When CaPbHfTiO6 (space group I-4) is calculated with DFT (PBE), the lattice constant a is 5.619 Å, the unit cell dimension c is 8.144 Å, the mass density is 7.358 g/cm^3, the average nearest-neighbor distance ⟨d_NN⟩ is 2.109 Å, the smallest first-neighbour distance of oxygen is 1.984 Å and the longest O–neighbour distance in the first coordination sphere is 2.094 Å. When Cd2Zr2P3Cl3 (space group C2/m) (+3% axial strain in the [001] direction) is calculated with PBE+D3(BJ), the lattice constant a is 17.48 Å, the lattice parameter b is 3.722 Å, the unit cell dimension c is 6.965 Å, the mass density is 4.469 g/cm^3, the average nearest-neighbor distance ⟨d_NN⟩ is 2.584 Å and the smallest first-neighbour distance of phosphorus is 2.487 Å. We ran MACE-MPA-0 (machine-learned potential) on HfTiSe4 (space group I-4m2) and found that its softest optical mode frequency at q = 0 (negative if unstable) is -118.1 cm-1. When ordered Ba0.5Sr0.5TiO3 (space group Pm) is calculated with r2SCANh, the theoretical minimum direct band gap is 3.580 eV. In experiments on Ba0.5Sr0.5TiO3 (alloy, Pm-3m), the smallest direct gap is 3.96 eV (film, optical transmittance). We ran DFT (PBEsol) on BiNbO4 (bismuth orthoniobate) (space group Cmmm) and found that its ΔE_f is -2.02 eV per atom. When LaMn2Li3 (space group P6/mmm) (-1.2% uniaxial strain along [1-100]) is calculated with PW91, the D(E) averaged from about 0.4 eV below to about 0.4 eV above E_F is 0.743 states/eV per atom and the maximum site-projected spin moment is 3.514 μ_B. We ran PET-MAD-S 1.6+D3(BJ) (machine-learned potential) on CaCdF2I2 (space group R-3m) and found that its softest optical mode frequency at q = 0 (negative if unstable) is -72.87 cm-1. When a 2D slab of TaS2 (tantalum(IV) sulfide) is calculated with DFT-LDA, the D(E) averaged from about 0.2 eV below to about 0.2 eV above E_F is 0.697 states/eV per atom. We ran DFT (PBE) on ordered W0.75Mo0.25O3 (space group P4) (-2% axial strain in the [001] direction) (remark: doubtful) and found that its m_e* is 0.23 m_e. We ran HSE06 hybrid DFT on Mg4TiSnO8 (space group F-43m) and found that its theoretical minimum direct band gap is 4.781 eV. When CsCdF2I (space group Pmmm) (ε_biax = -0.5% in the (001) plane) is calculated with PET-OMat-S (machine-learned potential), the cell volume per atom is 27.7 Å³ per atom. When a 2D slab of GeS (germanium(II) sulfide) is calculated with r2SCAN meta-GGA, the ionisation energy is 5.35 eV. When LuCrO3 (space group Pnma) is calculated with DFT (PBE) (remark: not the ground state), the mass density is 8.396 g/cm^3, the average nearest-neighbor distance ⟨d_NN⟩ is 2.037 Å, the lattice constant a is 5.547 Å, the lattice parameter b is 7.540 Å, the unit cell dimension c is 5.200 Å and the mean bond length between the Lu site and its 8 nearest neighbours is 2.393 Å. Measurements on it find a = 5.502, b = 7.481, c = 5.179 Å (orthorhombic perovskite (GdFeO3 type), 295 K, Pnma setting, neutron powder diffraction, on the paper's own axes). We ran DFT (PBEsol) on a sheet of ZrSnSe2S2 and found that its D(E) averaged from about 0.2 eV below to about 0.2 eV above E_F is 0.178 states/eV per atom. We ran DFT (PBEsol) on Cd4As2S (space group P3m1) (-2% biaxial strain in the (0001) plane) and found that its strain along the (0001) plane normal is 1.047 %. We ran DFT (PBE) on Pb2NbHfO6 (space group P4/mmm) and found that its average nearest-neighbor distance ⟨d_NN⟩ is 2.219 Å and its lattice constant a is 4.125 Å. When V2CO (space group R-3m) (ε_biax = -4.5% in the (0001) plane) is calculated with SevenNet-l3i5 (machine-learned potential), the cell volume per atom is 9.4 Å³ per atom. When ordered Cd0.5Hg0.5S (space group P-4m2) (ε_biax = -1.5% in the (001) plane) is calculated with DFT (PBEsol), the cell volume per atom is 25.0 Å³ per atom. We ran PET-OMat-S (machine-learned potential) on Mg2CdCo3O6 (space group P3m1) and found that its cell volume per atom is 10.4 Å³ per atom. When Li2BeSiO4 (space group Pc) (+1.5% uniaxial strain along [010]) is calculated with optB88-vdW (remark: doubtful: the cell isn't fully relaxed), the E_strained − E_unstrained is 0.979 meV/atom and the σ (uniaxial, tension positive) is 2.064 GPa. We ran rev-vdW-DF2 on BN (space group Fmm2) (+4.5% biaxial strain in the (010) plane) and found that its lattice constant a is 2.627 Å, its lattice parameter b is 6.609 Å, its unit cell dimension c is 4.543 Å, its mass density is 2.090 g/cm^3, its average nearest-neighbor distance ⟨d_NN⟩ is 1.515 Å and its smallest first-neighbour distance of nitrogen is 1.515 Å. Experiment gives unstrained BN (cubic, F-43m) a density of 3.48 g/cm³ (theoretical full density). We ran HSE06@PBE on wurtzite cadmium(II) sulfide (space group P6_3mc) (under biaxial strain of +2.4% in the (11-20) plane, other dimensions fixed) and found that its theoretical minimum direct band gap is 1.919 eV. In the lab, unstrained CdS (wurtzite, P63mc) shows a band gap of 2.42 eV (at Γ). We ran optB88-vdW on TaSe2 (space group P63/mmc) and found that its C33 is 46.99 GPa, its C44 is 6.06 GPa and its ν_VRH is 0.292. When Mo6Fe11C5 (space group C2/m) is calculated with DFT (PBE), the lattice constant a is 10.88 Å, the lattice parameter b is 7.648 Å, the unit cell dimension c is 6.506 Å and the lattice parameter β (conventional cell) is 120.5 degrees.